compound  space group  case  theory  remark  result  experiment
ordered MgS<sub>0.5</sub>Se<sub>0.25</sub>Te<sub>0.25</sub>  Cmmm, no. 65  -  PBEsol  -  harmonic mean of the directional hole effective masses 0.345 m0  -
ordered Mg<sub>0.75</sub>Cd<sub>0.25</sub>O  P2/m, no. 10  -  LDA  -  harmonic mean of the directional hole effective masses 1.088 m0  -
SnPbSSe  Pmc2<sub>1</sub>, no. 26  -  LDA  doubtful  harmonic mean of the directional hole effective masses 0.112 m0  -
BiSbS3  -  sheet  SCAN  -  harmonic mean of the directional hole effective masses 1.239 m0  -
KScHf<sub>2</sub>O<sub>6</sub>  P4/mmm, no. 123  -  PBE  doubtful  harmonic mean of the directional hole effective masses 1.227 m0  -
ordered MgSi<sub>0.75</sub>Ge<sub>0.25</sub>N<sub>2</sub>  P1, no. 1  -  PBEsol  -  harmonic mean of the directional hole effective masses 1.553 m0  -
phenacite-type germanium(IV) nitride  -  biaxially strained by +2% in the (0001) plane  PBE  doubtful  harmonic mean of the directional hole effective masses 3.063 m0  -
lithium thioantimonate  I-43m, no. 217  -  PBEsol  -  harmonic mean of the directional hole effective masses 0.669 m0  -
Na<sub>3</sub>ClI<sub>2</sub>  P-3m1, no. 164  -  PBE  -  harmonic mean of the directional hole effective masses 0.853 m0; G<sub>Hill</sub> 9.36 GPa; VRH-averaged elastic modulus E 23.85 GPa; C<sub>11</sub> 29.13 GPa; C<sub>12</sub> 11.97 GPa  -
2H-tungsten diselenide  P6<sub>3</sub>/mmc, no. 194  (0001) in-plane biaxial strain of -3%, no out-of-plane cell relaxation  GLLB-SC  -  harmonic mean of the directional hole effective masses 0.544 m0  WSe2 (monolayer, P63/mmc): hole mass = 0.45 m_e (monolayer, temperature dependence of Shubnikov-de Haas oscillation amplitude)
ordered Ga<sub>0.5</sub>Al<sub>0.5</sub>Sb  Cm, no. 8  ε_[100] = +3.6%, uniaxial  PBEsol  -  harmonic mean of the directional hole effective masses 0.079 m0; E(ε) − E(0) 9.957 meV/atom; tension-positive uniaxial stress 3.087 GPa  -
ScGe<sub>2</sub>SbTe<sub>5</sub>  P3m1, no. 156  biaxially strained by +3% in the (0001) plane  GLLB-SC  -  harmonic mean of the directional hole effective masses 0.133 m0  -
Sc2AlGaO6  R3  -  PBE  doubtful  harmonic mean of the directional hole effective masses 1.322 m0  -
TaNb<sub>2</sub>SbO<sub>10</sub>  Pm, no. 6  -  r2SCAN  -  harmonic mean of the directional hole effective masses 1.878 m0  -
3R-MoS2  R3m  -  GLLB-SC  -  harmonic mean of the directional hole effective masses 0.709 m0  MoS2 (2H, P63/mmc): hole mass = 0.8 m_e (in the basal plane, 20 K, ARPES)
ordered Ge<sub>0.2</sub>Si<sub>0.8</sub>C  P3m1, no. 156  (0001) in-plane biaxial strain of +1%, no out-of-plane cell relaxation  GFN1-xTB (tight binding)  -  harmonic mean of the directional hole effective masses 0.968 m0; E(ε) − E(0) 3.546 meV/atom; average of the two in-plane principal stresses (tension taken as positive) 4.843 GPa  -
rubidium chloride  Pm-3m, no. 221  biaxially strained by +1% in the (110) plane  PBEsol+SOC  doubtful  harmonic mean of the directional hole effective masses 1.416 m0  -
ordered Zr<sub>0.25</sub>Ti<sub>0.75</sub>O<sub>2</sub>  C2/m, no. 12  at a pressure of 6 GPa  LDA  -  harmonic mean of the directional hole effective masses 2.362 m0  -
ordered Sc<sub>0.5</sub>In<sub>0.5</sub>N  Pna2<sub>1</sub>, no. 33  -  LDA  doubtful  harmonic mean of the directional hole effective masses 2.586 m0  -
anti-Ruddlesden–Popper Ca4As2O  I4/mmm  -1% uniaxial strain along [001]  PBE+D3  -  harmonic mean of the directional hole effective masses 0.397 m0  -
KLaZrTiO<sub>6</sub>  P2/m, no. 10  -  r2SCAN  doubtful  harmonic mean of the directional hole effective masses 1.422 m0  -
BaInAs  P3m1  -  PBEsol  -  harmonic mean of the directional hole effective masses 0.245 m0  -
ordered Ge<sub>0.25</sub>Si<sub>0.75</sub>  Cm, no. 8  ε_[100] = +0.5%, uniaxial  PBEsol  -  harmonic mean of the directional hole effective masses 0.180 m0; E(ε) − E(0) 0.243 meV/atom; tension-positive uniaxial stress 0.752 GPa  -
Sr2HfTiO6  Pmm2  +1.5% uniaxial strain along [100]  revPBE  doubtful  harmonic mean of the directional hole effective masses 1.354 m0  -